Simulation summary

With r2SCAN+D3(BJ), we obtain for triclinic BiSb<sub>3</sub>P<sub>4</sub>Se<sub>4</sub> (P1) (cell parameters taken from BiSb<sub>3</sub>P<sub>4</sub>S<sub>4</sub>) a computed E<sub>g</sub>^dir of 0.956 eV.
Calculations on orthorhombic perovskite yttrium indate (+0.8% equibiaxial strain in (010)) with DFT-PBEsol yield a computed E<sub>g</sub>^dir of 2.737 eV.
With hybrid DFT (HSE06), we obtain for InAl4Sb5 (I-4m2) (-0.8% biaxial strain in the (001) plane) a computed E<sub>g</sub>^dir of 1.717 eV.
With HSE03, we obtain for rhombohedral ZnPb<sub>3</sub>Se<sub>2</sub>Te<sub>2</sub> (R-3m) (cell parameters taken from Pb<sub>3</sub>CdSe<sub>2</sub>Te<sub>2</sub>) a computed E<sub>g</sub>^dir of 0.779 eV.
In experiments on Bi2BaO6 (P-31m), the optical gap is 1.93 eV (diffuse reflectance). Calculations on trigonal Bi<sub>2</sub>BaO<sub>6</sub> (P-31m) with hybrid DFT (HSE06) yield a computed E<sub>g</sub>^dir of 2.800 eV.
Calculations on monoclinic Ga<sub>2</sub>In<sub>2</sub>SSe<sub>3</sub> (Pm) (-3% equibiaxial strain in (001)) with HLE17 yield a computed E<sub>g</sub>^dir of 1.777 eV.
When CdZn3Se4 (alloy, F-43m) is measured, the band gap is 2.46 eV (film, 15 K, photoluminescence). With hybrid DFT (HSE06), we obtain for CdZn3Se4 (Amm2) a computed E<sub>g</sub>^dir of 2.141 eV.
With hybrid DFT (HSE06), we obtain for NaRbSeO4 (I-4) a computed E<sub>g</sub>^dir of 5.781 eV.